First-principles data

Cs2Li4Br5Cl [#121], +3.6% [100]/[001] shear strain
functional: HSE06
theoretical Eg^dir: 5.868 eV

C5Sn3 [#160]
functional: PBEsol
DOS near EF (about ±0.2 eV): 0.189 states/eV per atom

Be2Ge2PBi3 [#5]
functional: r²SCAN
ΔEf: 0.12 eV/atom

rubidium aluminum fluoride RbAlF4 [#123]
functional: HSE06
wavenumber of the lowest-lying optical phonon at the Brillouin zone centre (negative if imaginary): 75.98 1/cm

MnFeO3 [R3]
functional: HSE06
cell volume per atom: 10.1 Å³/atom

beta-MoB, (010) plane strained biaxially by +1%
functional: HSE06
cell volume per atom: 10.3 Å³/atom
experiment: unstrained MoB (I41/amd): volume 10.23 Å³/atom (diffraction)

Ag4Au2TaNbS8 [#115], (001) plane strained biaxially by -3%
functional: r²SCAN
remark: without LO-TO splitting
highest-frequency Γ mode without LO–TO splitting: 390 1/cm

strontium copper germanide SrCuGe3 [#107]
functional: HSE06
remark: without LO-TO splitting
highest-frequency Γ mode without LO–TO splitting: 228 1/cm